Simulation summary

| crystal | space group | functional | remark | formation energy [eV/atom] | measured |
|---|---|---|---|---|---|
| ordered Mg0.5Cd0.5S0.5Se0.5 | Pmm2, orthorhombic | DFT (r2SCAN) | - | -1.16 | - |
| Al2B6N5P3 | P3m1 | DFT (PBEsol) | - | -0.56 | - |
| NaInS2 | R3m, rhombohedral | MS2 | doubtful: it includes the strain energy of another functional's geometry | -0.95 | - |
| Co4Pt2Ni2Al3Si | Fmm2, orthorhombic | DFT (r2SCAN) | doubtful: the cell isn't fully relaxed | -0.09 | - |
| Li2YScSe3S | Pm, monoclinic | DFT (r2SCAN) | - | -1.94 | - |
| ScZrAl | I4mm, tetragonal | OFR2 | - | -0.32 | - |
| Ta2NbPt | Fm-3m, cubic | DFT (PBEsol) | - | -0.29 | - |
| Ru5Ge | P2/m, monoclinic | DFT (LDA) | doubtful: it includes the strain energy of another functional's geometry | 0.09 | - |
| Zr3N2 | R3m | PET-MAD-S 1.6 (machine-learned potential) | - | -1.55 | - |
| CdHg2Se2Te | Imm2, orthorhombic | hybrid DFT (HSE06) | - | -0.42 | - |
| Ge2AsPSe2 | P-1, triclinic | MACE-MPA-0+D3(BJ) (machine-learned potential) | - | -0.09 | - |
| LuScGe2O7 | C2, monoclinic | r²SCAN+rVV10 | - | -2.84 | - |
| Cr2WNi9 | P-3m1, trigonal | DFT (r2SCAN) | - | 0.01 | - |
| MgPtCuPb | F-43m, cubic | optPBE-vdW | - | -0.20 | - |
| half-Heusler MnCoTe | - | MACE-MPA-0 (machine-learned potential) | - | -0.09 | - |
| NbSi | Cmcm, orthorhombic | hybrid DFT (HSE06) | doubtful: it includes the strain energy of another functional's geometry | -0.66 | - |
| ordered In0.75Ga0.25P0.25Sb0.75 | Pm, monoclinic | SevenNet-l3i5 (machine-learned potential) | - | -0.13 | - |
| WTiC2 | P31m, trigonal | DFT (PBEsol) | - | -0.01 | - |
| HfPd | Cmcm, orthorhombic | DFT (PBEsol) | - | -0.68 | formation enthalpy -134.8 kJ/mol (high-temperature mixing calorimetry at 1400 K) |
| ordered Cd0.8Zn0.2Se0.2Te0.8 | R3m, rhombohedral | DFT (PBEsol) | - | -0.41 | - |
| CaRuCu2 | R3m, rhombohedral | DFT (r2SCAN) | - | 0.17 | - |
| InGa5As6 | Pmm2, orthorhombic | DFT (r2SCAN) | - | -0.44 | - |
| RbNaZnSe2 | I-4m2 | mBEEF | - | -1.02 | - |
| Y2ScAu3O6 | C2/m, monoclinic | DFT (r2SCAN) | - | -2.44 | - |
| TiVN | P3m1, trigonal | RPA@r²SCAN | - | -1.14 | - |
| TeO2 | P42/mbc, tetragonal | r²SCAN+D3(BJ) | - | -1.05 | TeO2 (P41212): formation enthalpy -77.69 kcal/mol (298 K) |
| Rh2LiSi2 | P4/mbm | DFT (PBEsol) | - | -0.81 | - |
| Mg2Pd3Sn2 | R3m, rhombohedral | DFT (PBEsol) | - | -0.66 | - |
| ordered Ti3Ge0.5Si0.5 | P-6m2, hexagonal | PET-OMat-S (machine-learned potential) | - | -0.44 | - |
| Y2AgAl7 | P-4m2 | hybrid DFT (HSE06) | doubtful: it includes the strain energy of another functional's geometry | -0.34 | - |
| La2Ni3Ge | R-3m, rhombohedral | RPA@r²SCAN | - | -0.34 | - |
| ZrAsSe | Immm, orthorhombic | hybrid DFT (HSE06) | - | -1.29 | - |